compound & symmetry & case & lab value & theory & remark & result \\
\hline
Li$_2$ThN$_2$ & P-3m1 & neutral $\mathrm{Vac_{N}}$ center, N-rich limit & - & r²SCAN & - & formation energy 4.41 eV \\
MgGa$_2$GeN$_4$ & I-42m & - & - & DD-r²SCANH with spin-orbit coupling & - & excess of the least direct gap over the band gap by DD-r2SCANH 0.00 eV \\
Ti$_4$FeSb$_2$ & I4/mcm & - & - & r²SCAN & - & shear modulus 63 GPa; Young's modulus 155 GPa \\
BaGe$_2$O$_5$ & Cmce & gap: HSE06, wavelength: 589, thickness: 500 & - & r²SCAN with independent particles and HSE06's gap, where absorption reaches 1 per μm & - & photon energy at which absorption reaches 1 per μm 4.21 eV \\
Mg$_2$GeO$_4$ & P4$_1$22 & - & Mg2GeO4 (Fd-3m): volume 10.01 Å³/atom (diffraction) & r²SCAN & - & volume 10.3 Å³ per atom \\
Zr$_3$GaO & Cmcm & $\mathrm{Se_{i}}$ center & - & r²SCAN & with the framework broken & binding energy of one added Se atom -2.25 eV \\
HfTi5C3 & C2/m & (010) surface & - & r²SCAN & - & surface energy 2.49 J/m² \\
wurtzite MgSe & P63mc & (11-20) surface & - & r²SCAN & - & surface energy 0.51 J/m² \\
Ba$_2$BN$_2$Br(10-14) surface & R-3m & - & - & r²SCAN+rVV10 & - & surface energy 0.45 J/m² \\
Tb$_3$AlC & Pm-3m & - & - & r²SCAN & - & shear modulus 65 GPa; Young's modulus 154 GPa \\
CuZn$_2$GaTe$_4$ & I-42m & $\mathrm{Pd_{Ga}}$ center & - & the study of a defect (r²SCAN, against HSE06's band edges) & - & defect's formation energy in mid-gap, under the growth that favours it 1.03 eV \\
La2NHCl2 & Ibam & Pd on La's site & - & r²SCAN, against HSE06's band edges & - & defect's donor level, below the conduction-band bottom 2.67 eV; defect's acceptor level, above the valence-band top 1.35 eV; defect's deepest level, from the nearer band edge 1.35 eV \\
NaFeW2O8 & P2/c & - & - & r²SCAN+U & - & density 6.76 g/cm³; energy above competing phases -15 meV/atom \\
C2O2N2Br2 & P21/c & - & - & HSE06 & - & theoretical band gap 3.56 eV \\
CuGeAs$_2$ & I-42d & - & - & r²SCAN, harmonic & - & lowest optical phonon at Γ (negative if imaginary) by r2SCAN 77 cm⁻¹; highest phonon at Γ without the LO shift by r2SCAN 256 cm⁻¹; lowest phonon among the waves that double the cell (negative if imaginary) by r2SCAN 39 cm⁻¹; top of the phonon spectrum by r2SCAN 256 cm⁻¹; mean phonon frequency by r2SCAN 166 cm⁻¹; ratio of the lowest phonon gap's upper edge to its lower (1 if there is no gap) by r2SCAN 1 \\
Bi$_{16}$PdGe$_{16}$Te$_{47}$ & P1 & - & - & HSE06 & - & theoretical band gap 0.83 eV \\
InPS$_4$ & I-4 & - & - & r²SCAN+rVV10, without spin-orbit coupling, over all directions & - & mean electron effective mass 0.85 electron masses \\
ZnAl$_2$GeN$_4$ & Pmn2$_1$ & - & - & r²SCAN & - & electronic permittivity by r2SCAN 4.77 \\
MgV$_4$O$_{10}$ & P-1 & neutral $\mathrm{Va_{V}}$ center, V-rich limit & - & r²SCAN+U & - & formation energy 6.93 eV \\
Ti$_4$InN(30-2) surface & C2/m & - & - & r²SCAN & - & surface energy 1.90 J/m² \\
Sr$_2$Pd$_3$Sb$_2$As(017) surface & Immm & - & - & r²SCAN & - & surface energy 0.80 J/m² \\
SrRh$_2$B$_2$ & Fddd & - & - & r²SCAN & - & net magnetic moment 0.00 μB per atom \\
Ba$_5$Sb$_2$O$_2$ & Ima2 & - & - & r²SCAN & - & density 5.04 g/cm³; energy above competing phases 27 meV/atom; cohesive energy 4.31 eV/atom \\
GaBO$_3$ & R-3c & - & - & r²SCAN & - & theoretical least direct gap 4.53 eV \\